compound; space group; case; experiment; method; remark; result
Al2PAs; P-4m2; +2% biaxial strain in the (001) plane; -; PBE+D3(BJ); -; "directional harmonic mean hole mass ⟨1/mh*⟩⁻¹ 0.282 m₀; strain energy Es 6.056 meV/atom; mean in-plane stress (negative in compression) 2.220 GPa"
3C-silicon carbide; -; -; hole mass 0.45 m_e (3C); PBE; -; directional harmonic mean hole mass ⟨1/mh*⟩⁻¹ 0.495 m₀
BeSO4; I-4; -; -; PBEsol; doubtful; directional harmonic mean hole mass ⟨1/mh*⟩⁻¹ 4.528 m₀
MgZnSSe; Pmm2; -; -; PBE; -; directional harmonic mean hole mass ⟨1/mh*⟩⁻¹ 0.445 m₀
anatase (titania); -; -; "hole mass 0.8 m_e (anatase); TiO2 (phase not stated): Young's modulus 283 GPa (298 K, isotropic average from single-crystal elastic constants); TiO2 (rutile, P42/mnm): shear modulus 113.1 GPa"; PBEsol; -; "directional harmonic mean hole mass ⟨1/mh*⟩⁻¹ 1.401 m₀; modulus of rigidity (Hill average) 57.14 GPa; modulus of elasticity (Hill average) 155.8 GPa; elastic stiffness constant C11 357.9 GPa; elastic stiffness constant C12 153.7 GPa"
CaMg3S4; Pm-3m; -; -; PBE; -; "directional harmonic mean hole mass ⟨1/mh*⟩⁻¹ 0.473 m₀; enthalpy of mixing ΔH_mix from the Fm-3m end members CaS and MgS 62.20 meV/atom"
ordered KI0.25Cl0.75; Pm-3m; -; -; PBEsol; -; "directional harmonic mean hole mass ⟨1/mh*⟩⁻¹ 1.232 m₀; modulus of rigidity (Hill average) 8.43 GPa; modulus of elasticity (Hill average) 21.49 GPa; highest Gamma-point phonon wavenumber of the calculated cell 177.4 cm⁻¹; enthalpy of mixing ΔH_mix from the Fm-3m end members KCl and KI 44.85 meV/atom; ν_VRH 0.274"
zinc-blende AlP; F-43m; -2% uniaxial strain along [001]; -; PBEsol; -; "directional harmonic mean hole mass ⟨1/mh*⟩⁻¹ 0.341 m₀; strain energy Es 2.085 meV/atom; uniaxial stress (tension positive) -1.566 GPa"
cassiterite (stannic oxide); -; -; shear modulus 101.67 GPa (rutile, 298 K, Hill average from single-crystal constants, ultrasonic pulse), Young's modulus 233 GPa, C11 261.7 GPa (single crystal), C12 177.2 GPa (single crystal); PBEsol; -; "directional harmonic mean hole mass ⟨1/mh*⟩⁻¹ 1.384 m₀; modulus of rigidity (Hill average) 87.77 GPa; modulus of elasticity (Hill average) 228.3 GPa; elastic stiffness constant C11 228.7 GPa; elastic stiffness constant C12 161.2 GPa"
InAl2P2Sb; I-4m2; -; -; rSCAN; -; directional harmonic mean hole mass ⟨1/mh*⟩⁻¹ 0.240 m₀
zinc-blende ZnS; F-43m; +2% strain along [110], no Poisson relaxation; unstrained ZnS (zincblende, F-43m): hole mass 0.59 m_e (300 K); PBE+D4+U; -; "directional harmonic mean hole mass ⟨1/mh*⟩⁻¹ 0.406 m₀; strain energy Es 2.727 meV/atom; uniaxial stress (tension positive) 2.550 GPa"
rock-salt zinc(II) oxide; -; under 12 GPa; ZnO (wurtzite, P63mc) at ambient pressure: hole mass 0.59 m_e (single value); WC; -; directional harmonic mean hole mass ⟨1/mh*⟩⁻¹ 0.739 m₀
beta-cristobalite silicon dioxide; I-42d; -; -; r2SCAN; -; directional harmonic mean hole mass ⟨1/mh*⟩⁻¹ 3.165 m₀
β-sodium azide; -; ε_[11-20] = +3%, uniaxial; -; PBEsol+D3(BJ); doubtful: the cells may differ in a second way, such as a distortion that only some of them made, so their differences needn't come from the stated change; directional harmonic mean hole mass ⟨1/mh*⟩⁻¹ 2.507 m₀
ordered Cs0.25Rb0.75H; Pm-3m; -; -; PBEsol; -; "directional harmonic mean hole mass ⟨1/mh*⟩⁻¹ 0.715 m₀; modulus of rigidity (Hill average) 8.55 GPa; modulus of elasticity (Hill average) 20.68 GPa; highest Gamma-point phonon wavenumber of the calculated cell 596.7 cm⁻¹; enthalpy of mixing ΔH_mix from the Fm-3m end members CsH and RbH 9.328 meV/atom; ν_VRH 0.209"
zinc-blende cadmium telluride; F-43m; ε_[111] = -1%, uniaxial; unstrained CdTe (F-43m): hole mass 0.72 mₑ (of the heavy hole); PBEsol; -; "directional harmonic mean hole mass ⟨1/mh*⟩⁻¹ 0.140 m₀; strain energy Es 0.641 meV/atom; uniaxial stress (tension positive) -0.502 GPa"